hexagonal beryllium (Be) (P63/mmc) | PET-MAD-S 1.6 (machine-learned potential) | volume per atom 8.0 Å3/atom [experiment: volume = 8.11 Å³/atom (diffraction)]
zinc-blende cadmium monosulfide (F-43m), ε_biax = -1.5% in the (111) plane | LDA | CBM effective mass 0.12 m_e [experiment: unstrained CdS (hexagonal, P63mc): electron mass = 0.21 m_e]
CuAu-ordered GaAlN2 (P-4m2), +2.4% biaxial strain in the (001) plane | GW (G₀W₀@PBE) | theoretical band gap 4.12 eV
SnSi3 (P3m1), -2% biaxial strain in the (0001) plane | r2SCAN | strain along the (0001) plane normal 0.670 %
layered perovskite distrontium titanate | PBEsol | lowest q = 0 optical phonon frequency ν_opt (minus sign if imaginary) 113.7 1/cm | isotropic average of the lattice thermal conductivity tensor at 300 K 5.397 W/(m·K) | in-plane (⊥ c) lattice thermal conductivity at 300 K 5.739 W/(m·K) | c-axis κ_lat at 300 K 4.714 W/(m·K) | average κL at 300 K (isotopically pure) 5.415 W/(m·K) [experiment: Sr2TiO4 (I4/mmm): thermal conductivity = 2.9 W/(m K) (film, 200 nm, along c, 295 K, time-domain thermoreflectance)]
tetragonal lanthanum nickel borocarbide (LaNi2B2C) (I4/mmm) | BLYP | theoretical band gap 0.00 eV
hexagonal AlCu (P63/mmc) | r2SCAN | c13 75.86 GPa | c33 268.3 GPa | c44 56.43 GPa | Poisson's ratio νH in the Hill approximation 0.294 | longitudinal acoustic velocity (polycrystalline average) 6.037 km s⁻¹ | polycrystalline transverse sound velocity 3.258 km s⁻¹
Ruddlesden-Popper dibarium stannate (I4/mmm), +1.6% [001] uniaxial strain, lateral dimensions fixed | rigid-ion Morse (force field) | E_strain 2.249 meV/atom | stress along the uniaxial loading direction (positive for tension) 2.667 GPa
antiperovskite La3AlN (Pm-3m) | r2SCAN | bulk elastic modulus 69 GPa
bcc elemental tantalum, +1.5% biaxial strain in (001), no Poisson relaxation | PBE | average DOS within approximately ±0.2 eV of the Fermi level 1.399 states/eV per atom | mean magnitude of the group velocity on the Fermi surface 5.653 10⁵ m/s | orientationally averaged unscreened plasma frequency 8.431 eV | ωp (basal plane) 8.375 eV | free-carrier plasma energy in the c direction 8.541 eV | direction-averaged resistivity scaling figure of merit (ρ0λ) 4.428 10⁻¹⁶ Ω m² [experiment: unstrained Ta (Im-3m): plasma energy = 7.2 eV (295 K, Drude fit), plasma energy = 6.2 eV]
germanium (Ge), P = 3 GPa | PET-OMAD-S (machine-learned potential) | bulk elastic modulus 77 GPa [experiment: Ge (diamond, Fd-3m) at ambient pressure: bulk modulus = 75 GPa (300 K)]
baddeleyite (zirconium(IV) oxide), P = 12 GPa | PET-OMAD-S (machine-learned potential) (remark: without LO-TO splitting) | top zone-centre optical mode 738 1/cm [experiment: ZrO2 (monoclinic, P21/c) at ambient pressure: highest zone-centre phonon = 757 cm⁻¹ (highest Raman-active mode, Raman spectroscopy)]
trigonal calcium magnesium nitride (CaMg2N2) (P-3m1), ε_biax = -0.8% in the (0001) plane | PBEsol | strain along the (0001) plane normal 0.526 %
TiTaCu2 (P-6m2) | WC (remark: doubtful) | mean magnitude of the group velocity on the Fermi surface 2.522 10⁵ m/s
cubic cesium strontium chloride (CsSrCl3) (Pm-3m), lattice fixed to that of CsCdCl3 | PBEsol+D3 (remark: doubtful) | mh* (harmonic average over directions) 0.768 m_e
Li2CN2 (I4/mmm), +1% uniaxial strain along [001] | PBEsol | CBM effective mass 0.72 m_e